Simulation summary

With GAM, we obtain for Mn4NbZr (space group F-43m) (↑↑↓↓ spin order) an electronic density of states near the Fermi level (within about 0.2 eV) of 1.452 states/eV per atom and a largest atomic spin magnetic moment of 3.198 μ_B.
With r2SCAN+D3(BJ), we obtain for C4H10NO5Re (space group Pca21) (at 2 GPa) a unit-cell edge length a of 12.03 Å, a b of 5.447 Å, a lattice constant c of 10.72 Å, a ρ_calc of 3.198 g/cm3, a mean nearest-neighbor separation of 1.247 Å and a distance from hydrogen to the closest atom in its first coordination shell of 1.028 Å. As measured, C4H10NO5Re (Pca21) has a = 12.44, b = 5.748, c = 11.042 Å (100 K, diffraction, on the paper's own axes).
Calculations on HgZnCd4Se5Te (space group Cm) (+3% axial strain along [001] at fixed cross-section) with Stillinger-Weber (force field) yield a total energy per atom referenced to zero strain of 6.820 meV/atom and a uniaxial stress (tension positive) of 2.579 GPa.
With r2SCAN, we obtain for Ti2Nb3CrN6 (space group P3m1) an average volume per atom of 10.0 Å³ per atom.